DFT results

DFT (PBEsol) run on MgZnSe2 (I-42d) finished: lowest optical phonon frequency at Γ (imaginary shown as negative) = 67.83 cm^-1, orientationally averaged electronic relative permittivity εr,∞ = 5.863, mean κ_lat (T = 300 K) = 11.12 W/m-K, κL perpendicular to c at 300 K = 10.89 W/m-K, c-axis phonon thermal conductivity κph at T = 300 K = 11.56 W/m-K, orientation-averaged phonon thermal conductivity at 300 K for isotopically pure material = 11.51 W/m-K
HISS run on Ni2CuAl3 (Cmmm, No. 65), under 5 GPa pressure finished: volume per atom = 11.7 Å³/atom
r2SCAN meta-GGA run on NiP2 (nickel diphosphide) (Pnnm, No. 58) finished: bulk modulus K = 153 GPa
BEEF-vdW run on KNaPb2Br6 (R3, No. 146), uniaxial strain ε = +1.6% along [1-100] finished: volume per atom = 38.0 Å³/atom
HSE06+D3(BJ) run on Hf2TiSe3Te3 (P3m1, No. 156), under 1.5 GPa pressure finished: volume per atom = 24.0 Å³/atom
Stillinger-Weber (force field) run on Cd6S5Te (P3m1) finished: volume per atom = 26.2 Å³/atom
r2SCAN meta-GGA run on Zr2Se (P63/mmc, No. 194) finished: volume per atom = 21.9 Å³/atom; vs lab value: Zr2Se (Pnnm): volume = 19.98 Å³/atom (diffraction)
PBEsol+SOC run on Fe3Co4Ge (P4/mmm), at 2 GPa finished: computed electronic band gap = 0.00 eV
r2SCAN meta-GGA run on CsRb3Ca4As2Sb2 (I4mm, No. 107) finished: maximum zone-centre phonon frequency ω_max of the modelled cell = 239.3 cm^-1, Cs2Ca2AsSb–Rb2Ca2AsSb mixing energy (P4mm endmembers as reference) = 1.942 meV/atom
r2SCAN meta-GGA run on Ag2AlBSe4 (I-4, No. 82) finished: computed electronic band gap = 1.79 eV
HISS+SOC run on AlInGa2As3Sb (Amm2, No. 38), (001) plane strained biaxially by +4.5%, remaining dimensions unchanged finished: computed electronic band gap = 0.27 eV
HSE06+D3 run on InSe (C2/m), +1.5% biaxial strain in the (100) plane finished: lowest optical phonon frequency at Γ (imaginary shown as negative) = 67.81 cm^-1
SevenNet-0 (machine-learned potential) run on TaVCo6 (Cmmm) finished: lowest optical phonon frequency at Γ (imaginary shown as negative) = 87.64 cm^-1
HSE06 hybrid DFT run on NaCa2InCl6 (R3, No. 146) finished: computed electronic band gap = 4.49 eV
SCAN0 run on Ga2NAs (P-4m2, No. 115), shear strain of +4.5% between the [110] and [001] directions finished: computed Eg^dir = 1.375 eV
DFT (PBEsol) run on MgLiVO4 (Cmcm, No. 63) finished: total (electronic + ionic) dielectric constant = 9.4; vs lab value: static permittivity = 9.1 (microwave dielectric measurement)
MS-PBEl run on LiBaSrCuO4 (Pmmm) finished: formation enthalpy = -1.86 eV atom⁻¹
PET-OMat-S+D3(BJ) (machine-learned potential) run on NaLi2ScP2 (P-3m1, No. 164) finished: bulk modulus K = 53 GPa
HSE06+D3 run on Mg2ClI3 (Pm) finished: maximum zone-centre phonon frequency ω_max of the modelled cell = 285.3 cm^-1
DFT (PBEsol) run on Sr2Pt2InSi (P4mm, No. 99) finished: computed electronic band gap = 0.00 eV
RPA@r²SCAN run on PdPt2Cu (P4/mmm, No. 123) finished: Pd3Cu–Pt3Cu mixing energy (Pm-3m endmembers as reference) = 4.925 meV/atom
HSE06 hybrid DFT run on B19 TiPt, biaxially strained by +2% in the (001) plane (remark: without LO-TO splitting) finished: highest phonon wavenumber at q = 0 (without LO–TO splitting) = 243 cm^-1
DFT (PBEsol) run on Hf3TiPd2 (P4mm, No. 99) finished: volume per atom = 18.0 Å³/atom
DFT-LDA run on BaPbO3 (barium plumbate) (R3m, No. 160) finished: lowest optical phonon frequency at Γ (imaginary shown as negative) = 51.40 cm^-1
PET-OMat-S (machine-learned potential) run on RhAg4 (I4/m), -1.2% uniaxial strain along [001] (remark: without LO-TO splitting) finished: highest phonon wavenumber at q = 0 (without LO–TO splitting) = 164 cm^-1
r2SCAN meta-GGA run on Cd2PbHgSTe3 (Pm, No. 6) finished: directional harmonic mean hole mass ⟨1/mh*⟩⁻¹ = 0.644 m₀, maximum zone-centre phonon frequency ω_max of the modelled cell = 256.5 cm^-1
HSE06 hybrid DFT run on Sr4SbAs3H4 (Cm) finished: computed electronic band gap = 1.06 eV
HSE06 hybrid DFT run on Be2Cd3Se5 (R3m, No. 160), with the lattice vectors of Be2Zn3Se5 finished: computed Eg^dir = 2.279 eV
r2SCAN meta-GGA run on SrBiBS4 (C2/m, No. 12), biaxially strained by -2.4% in the (100) plane finished: computed Eg^dir = 2.084 eV
r2SCAN meta-GGA run on Be4ZrTi (Immm, No. 71), biaxially strained by -1% in the (001) plane finished: D(E) averaged from about 0.2 eV below to about 0.2 eV above EF = 0.485 states/eV per atom, elastic strain energy = 2.234 meV/atom, mean in-plane stress σ∥ (positive = tensile) = -2.977 GPa
DFT (PBEsol) run on TiMnPb (P63/mmc, No. 194) (remark: doubtful; without LO-TO splitting) finished: highest phonon wavenumber at q = 0 (without LO–TO splitting) = 254 cm^-1
r²SCAN+rVV10 run on GeF2 (germanium difluoride) (P212121, No. 19) finished: lowest optical phonon frequency at Γ (imaginary shown as negative) = 45.18 cm^-1